We ran HSE06 on Al-site Pb (site 1 of 2) in D022 titanium trialuminide in I4/mmm (sublattice concentration 1/27) and found that its mean density of states in a window of roughly ±0.4 eV centred on E$_F$ is 0.330 states/eV per atom.

We ran r2SCAN on Sn-site Sb in monoclinic CdGa$_2$O$_6$Sn in C2/c (sublattice concentration 1/4) and found that its lattice parameter a is 10.79 Å, its unit-cell parameter b is 9.248 Å, its length of lattice vector c is 6.006 Å, its average distance from the dopant site to its 6 nearest neighbors is 2.047 Å and its ΔV$_{atom}$/V$_{atom}$ is 0.771 %.

We ran r2SCAN+SOC on neutral Mg on the Pd site in hexagonal Mg$_3$Pd in P6$_3$cm (calculated in a cell of 24 atoms) and found that its mean density of states in a window of roughly ±0.4 eV centred on E$_F$ is 0.380 states/eV per atom.

We ran r2SCAN+SOC on Ir-site In in hexagonal Ir$_3$La$_2$Ru in P6$_3$/mmc (dopant: In, 16.7%) and found that its mean density of states in a window of roughly ±0.4 eV centred on E$_F$ is 0.779 states/eV per atom.

We ran HSE06 on Tl substituting for In (site 2 of 2) in Zr3In in P63/mmc (1 in 8) (remark: doubtful: it includes the strain energy of another functional's geometry) and found that its ΔE$_{sub}$ is 0.53 eV.

When the (100) facet of tetragonal Ag2NaAsO4 in I-42m, no. 121 (7.4 Å film) is calculated with r2SCAN+D3(BJ)-ATM, the electron affinity (EA) is 5.13 eV.

When neutral Bi on the Ge site (next to 3 S) in rhombohedral Bi$_2$Ge$_2$STe$_4$ in R3m (vs. pure elements, 36 atoms/cell) is calculated with mBEEF (remark: doubtful: it includes the strain energy of another functional's geometry), the formation enthalpy is -0.17 eV.

When the tetragonal B$_2$PbSe$_4$ (100) surface in I422 (film 3.7 angstroms in thickness) is calculated with PBEsol, the specific surface energy is 0.32 J m⁻².

We ran MACE-MPA-0 (machine-learned potential) on tetragonal CGaZr$_4$ in P4/mcc and found that its bulk elastic modulus is 113 GPa.

When a neutral Cd vacancy (site 6 of 6) in Cd6HgS5Se2 in R3m (42-atom cell, from the pure elements) is calculated with r2SCAN+SOC (remark: doubtful: it includes the strain energy of another functional's geometry), the formation enthalpy is 4.43 eV.

We ran r2SCAN on a neutral Ni vacancy (next to 4 Mo and 8 Pt) in monoclinic MoNi$_3$Pt$_4$ in C2/m (calculated in a cell of 32 atoms) and found that its average nearest-neighbor outward relaxation at the defect site is -0.029 Å and its maximum host-atom displacement is 0.042 Å.

We ran PBEsol on the hexagonal GeMn$_3$Sc$_2$ (10$\bar{1}$0) surface in P6$_3$/mmc (film 8.5 angstroms in thickness) and found that its vacuum work function is 3.69 eV.

When the (110) surface of Pb3SnSe4 in P4/mmm (15.1 Å film) is calculated with SCAN+rVV10 (remark: doubtful: it includes the strain energy of another functional's geometry), the specific surface energy is 0.25 J m⁻².

When Ti-site Au in NTi$_2$Zn MAX phase (dopant: Au, 25%) is calculated with r2SCAN, the mean density of states in a window of roughly ±0.4 eV centred on E$_F$ is 0.352 states/eV per atom.

When orthorhombic AgGe$_4$Ir$_3$La$_2$ in C222 is calculated with vdW-DF-C09, the mean density of states in a window of roughly ±0.4 eV centred on E$_F$ is 0.600 states/eV per atom.

When a sheet of MgV2Cl6 in C2/m (1 layer) is calculated with rVV10 (remark: not the ground state), the largest on-site spin moment is 2.585 μB.

When the (110) surface of Ni3ZnAl2 in P4/mmm (4.1 Å film) is calculated with MACE-MPA-0 (machine-learned potential), the specific surface energy is 1.57 J m⁻².

We ran r2SCAN on tetragonal Ir$_2$MnTa in P4/mmm (remark: doubtful: it relaxed to a cell whose proportions differ from the given one's by over 8%) and found that its mean density of states in a window of roughly ±0.4 eV centred on E$_F$ is 0.577 states/eV per atom, its electron spin polarization in an energy window around E$_F$ is -19.80 % and its largest on-site spin moment is 3.687 μB.

We ran vdW-DF2 on Ca-site Cd in rhombohedral Ba$_2$BiCaO$_6$ in R$\bar{3}$ (sublattice concentration 1/4) (remark: doubtful: it includes the strain energy of another functional's geometry) and found that its ΔE$_{sub}$ is 4.84 eV.

We ran PBEsol on a (0001)-oriented film of Co$_9$Nb$_2$Ta (slab thickness of about 12 Å, surface indexed in the ordered cell) and found that its mean density of states in a window of roughly ±0.2 eV centred on E$_F$ is 0.975 states/eV per atom, its electron spin polarization in an energy window around E$_F$ is -29.98 % and its largest on-site spin moment is 1.067 μB.

When hexagonal GeMn$_3$ in P6$_3$/mmc is calculated with PBEsol+DMFT, the largest lasting magnetic moment of any d shell in the paramagnetic regime is 1.520 μB and the largest unscreened (instantaneous) d-shell local moment is 2.420 μB.

When the tetragonal NbSbSi (101) surface in P4/nmm (film 9.9 angstroms in thickness) is calculated with HISS (remark: doubtful: it includes the strain energy of another functional's geometry), the specific surface energy is 1.91 J m⁻².

When tetragonal ordered Mg$_{0.5}$Cd$_{0.5}$GeP$_2$ in I$\bar{4}$ is calculated with RS-DDH, the theoretical largest spacing between adjacent energy levels near the Fermi level is 1.983 eV and the theoretical gap between the highest occupied and lowest unoccupied levels is 1.983 eV.

We ran HSE06 on the melilite-type Be$_2$O$_7$SiY$_2$ (100) surface (film 3.6 angstroms in thickness) and found that its specific surface energy is 1.32 J m⁻².

When monoclinic O$_6$Pb$_2$RuTi in Pm is calculated with rVV10, the largest normal-mode wavenumber at the simulation cell's Brillouin-zone center is 629.0 cm^-1.

When a two-dimensional (2D) nanosheet of orthorhombic ordered CrSeCl$_{0.5}$I$_{0.5}$ in Pmm2 (1 layer thick) is calculated with r2SCAN+rVV10, the E$_{form}$ is -0.96 eV per atom.

We ran PBEsol on the (100) surface of Pb3O4 in Pbam (13.6 Å film) and found that its electron affinity (EA) is 4.84 eV.

When a neutral Ir vacancy in Ru4Ir4Co in I4/mmm (27-atom cell, from the pure elements) is calculated with PET-OMat-S (machine-learned potential), the formation enthalpy is 2.63 eV.

We ran r2SCAN on TiNi5 in Cmmm and found that its lattice parameter a is 3.535 Å, its unit-cell parameter b is 10.56 Å, its length of lattice vector c is 3.565 Å, its volumetric mass density is 8.515 g/cc, its mean NN distance is 2.472 Å and its shortest interatomic distance d$_{min}$ is 2.439 Å.

As measured, GeNa2Se3 (P21/c) has a band gap of 2.6 eV (absorption edge in optical transmission). We ran HSE06 on monoclinic GeNa$_2$Se$_3$ in P2$_1$/c and found that its theoretical largest spacing between adjacent energy levels near the Fermi level is 2.669 eV and its theoretical gap between the highest occupied and lowest unoccupied levels is 2.669 eV.

We ran WC on Al-site Ge in monoclinic AlLi$_5$S$_4$ in P2$_1$/m (sublattice concentration 1/4) (remark: doubtful: it includes the strain energy of another functional's geometry) and found that its ΔE$_{sub}$ is 3.04 eV.

When triclinic C$_6$Lu$_5$Sc$_3$ in P1 is calculated with r2SCAN-L, the theoretical band gap E$_g$ is 0.69 eV.